1. TiSSe (space group #164): LDA+SOC density of states within about 0.2 eV of the Fermi level 0.288 states/eV per atom
2. YLuTa2O8 (space group P2), -1.2% biaxial strain in the (010) plane: MACE-MPA-0+D3(BJ) (machine-learned potential) volume 12.0 Å³ per atom
3. matlockite-type SrFCl (space group #129), uniaxial strain ε = +1.5% along [100]: PET-MAD-S 1.6 (machine-learned potential) volume 20.0 Å³ per atom [observed: unstrained SrFCl (P4/nmm): volume 19.74 Å³/atom (diffraction)]
4. ordered AlP₀.₅Sb₀.₅ (space group #156): DFT-LDA (remark: without LO-TO splitting) highest zone-center phonon frequency 417 cm⁻¹
5. MnRhAg₂ (space group #225), pressurized to 3 GPa: r²SCAN density of states within about 0.2 eV of the Fermi level 0.373 states/eV per atom, mean Fermi velocity 5.640 10⁵ m/s, spin polarisation near the Fermi level -23.44 %, largest spin moment on one atom 4.256 μB
6. fluorite-type nickel disilicide, -1.5% (001) biaxial strain: GGA-PBE lowest optical phonon at the zone centre (negative if imaginary) 296.2 cm⁻¹
7. LiCu2F5 (space group Cmcm), -1.2% uniaxial strain along [001]: GGA-PBEsol density of states within about 0.4 eV of the Fermi level 0.386 states/eV per atom, spin polarisation near the Fermi level -80.84 %, largest spin moment on one atom 0.714 μB, energy relative to the unstrained cell 0.462 meV/atom, uniaxial stress, positive in tension -1.080 GPa
8. Y₂AlBN₄ (space group #8), pressurized to 10 GPa: DFT-LDA calculated smallest direct gap 2.147 eV
9. ordered Si₀.₅Ge₂.₅P₄ (space group #6): r²SCAN shortest distance from Si to its first shell of neighbours 2.206 Å, longest distance from Si to its first shell of neighbours 2.291 Å
10. ordered MgSe₀.₅Te₀.₅ (space group #160): WC volume 30.3 Å³ per atom
11. Al₂InN₃ (space group #71), using the Sc₂InN₃ cell parameters: RPBE calculated band gap 0.92 eV
12. Zr₃WGe₃Si₅ (space group #3), [010]–[100] shear strain: +6.75%: GGA-PBE mean distance to the nearest neighbour 2.644 Å, shortest distance from Zr to its first shell of neighbours 2.681 Å, longest distance from Zr to its first shell of neighbours 3.521 Å